crystal & space group & case & method & remark & result & expt. \\
\hline
K2ReCl3Br3 & R3m & +4.5% shear strain between [0001] and [1-100] & DFT (PBE) & - & mean distance to the nearest neighbour 2.689 Å; shortest distance from Re to its first shell of neighbours 2.369 Å; longest distance from Re to its first shell of neighbours 2.538 Å & - \\
gold dioxide & Cmcm & -0.8% uniaxial strain along [100] & PBE+D3(BJ) & - & lattice constant a 3.018 Å; lattice constant b 10.80 Å; lattice constant c 5.133 Å; density 9.092 g/cm³; mean distance to the nearest neighbour 1.981 Å; shortest distance from O to its first shell of neighbours 1.980 Å & - \\
scandium orthoaluminate & R3 & - & MACE-MPA-0 (machine-learned potential) & - & volume 10 Å³/atom & ScAlO3 (Pnma): volume 9.30 Å³/atom (293 K, diffraction) \\
ordered Sn0.5Ge0.25Si0.25 & P3m1 & at 3 GPa & RPBE & without LO-TO splitting & top optical phonon 340 cm-1 & - \\
α-magnesium dihydride & P4_2/mnm & - & DFT (PBEsol) & - & lowest optical phonon at the zone centre (negative if imaginary) 182.2 cm⁻¹; mean electronic relative permittivity 4.128 & - \\
vanadyl molybdate & I4mm & - & DFT (PBE) & - & volume 17 Å³/atom & VMoO5 (P4/n): volume 13.30 Å³/atom (diffraction) \\
ScTiCN & R3m & - & PET-MAD-S 1.6 (machine-learned potential) & - & bulk modulus 220 GPa & - \\
SrGa2 & P6/mmm & +1.6% uniaxial strain along [1-100], other dimensions held & PET-OMAD-S (machine-learned potential) & - & energy relative to the unstrained cell 1.803 meV/atom; uniaxial stress, positive in tension 1.413 GPa & - \\